First-principles data

AlB2-type vanadium diboride (space group #191), -0.75% uniaxial strain along [11-20] by r2SCAN -> V/N 8 Å³/atom [measured: unstrained VB2 (P6/mmm): volume 7.93 Å³/atom (295 K, diffraction)]
rock-salt ScN (space group Fm-3m) by PBEsol -> V/N 11 Å³/atom [measured: volume 11.39 Å³/atom (diffraction)]
cubic barium fluoride by PBE+D3(BJ) -> V/N 20 Å³/atom [measured: volume 19.86 Å³/atom (diffraction)]
cesium zirconium chloride (space group #225) by r2SCAN -> V/N 32 Å³/atom [measured: volume 31.31 Å³/atom (diffraction)]
Ga3 Pt2 (space group #164) by r2SCAN -> V/N 16 Å³/atom [measured: volume 15.95 Å³/atom (diffraction)]
YScN2 (space group P3m1) by PBEsol -> V/N 15 Å³/atom
Hf2 Pd1 (space group #139), +0.5% biaxial strain in the (001) plane by PBEsol -> V/N 19 Å³/atom [measured: unstrained Hf2 Pd1 (I4/mmm): volume 19.48 Å³/atom (diffraction)]
CrB-type vanadium monoboride (space group #63) by PBEsol -> V/N 9 Å³/atom [measured: volume 9.43 Å³/atom (diffraction)]
NiAs-type IrSn (space group #194) by r2SCAN -> V/N 19 Å³/atom [measured: volume 19.05 Å³/atom (diffraction)]
B2 MgAg, +1.6% biaxial strain in the (110) plane by r2SCAN -> V/N 18 Å³/atom [measured: unstrained MgAg (Pm-3m): volume 16.85 Å³/atom (diffraction)]
potassium tetrabromopalladate(II) (space group #123) by PBEsol -> V/N 33 Å³/atom [measured: volume 33.79 Å³/atom (diffraction)]
Cu3Au-type ScPt3 by LDA -> V/N 15 Å³/atom [measured: volume 15.50 Å³/atom (diffraction)]
Si1 Ta1 Zr1 (space group #46) by vdW-DF2 -> V/N 19 Å³/atom
antiperovskite La3AlN by RPBE -> V/N 27 Å³/atom
magnesium antimonide (space group #164) by PBEsol -> V/N 26 Å³/atom [measured: volume 26.18 Å³/atom (diffraction)]
Al1 B1 P1 Sb1 (space group #156) by PBEsol -> V/N 19 Å³/atom
L12 YIn3 by PBE -> V/N 25 Å³/atom [measured: volume 24.33 Å³/atom (diffraction)]
Al2 As1 Sb1 (space group #115), -2.4% uniaxial strain along [001] by PBEsol -> V/N 26 Å³/atom
Au2 K1 (space group #191) by r2SCAN -> V/N 28 Å³/atom [measured: Au2 K1 (P63/mmc): volume 22.34 Å³/atom (diffraction)]
orthorhombic silicon disulfide, +2.4% uniaxial strain along [100] by MACE-MPA-0+D3(BJ) (machine-learned potential) -> V/N 24 Å³/atom [measured: unstrained SiS2 (Ibam): volume 24.65 Å³/atom (diffraction)]
AlB2-type zirconium diboride by r2SCAN -> V/N 10 Å³/atom [measured: volume 10.18 Å³/atom (diffraction)]
As2 Ga2 In1 Sb1 (space group #119) by PBEsol -> V/N 26 Å³/atom
As2 B1 Ga1 (space group #160) by PBEsol -> V/N 18 Å³/atom
rock-salt CsCl (space group Fm-3m) by PBE -> V/N 44 Å³/atom [measured: volume 43.24 Å³/atom (diffraction)]
cubic perovskite CsCdBr3 (space group Pm-3m) by PBE -> V/N 36 Å³/atom [measured: volume 30.28 Å³/atom (diffraction)]
Ti2CS (space group P63/mmc) by PW91 -> V/N 13 Å³/atom [measured: volume 12.49 Å³/atom (diffraction)]
Si1 Sn1 (space group #186), +1.5% biaxial strain in the (0001) plane by PBEsol -> V/N 28 Å³/atom
NiAs-type NiTe (space group P63/mmc) by r2SCAN -> V/N 18 Å³/atom [measured: volume 18.45 Å³/atom (diffraction)]
B2 RuGa by PET-OMat-S (machine-learned potential) -> V/N 14 Å³/atom [measured: volume 13.64 Å³/atom (diffraction)]
Al3InN4 (space group Cm) by PBE -> V/N 12 Å³/atom
wurtzite CdS (space group P63mc) by LDA -> V/N 24 Å³/atom [measured: volume 25.12 Å³/atom (diffraction)]
cubic perovskite rubidium magnesium fluoride (space group #221) by PET-MAD-S 1.6+D3(BJ) (machine-learned potential) -> V/N 13 Å³/atom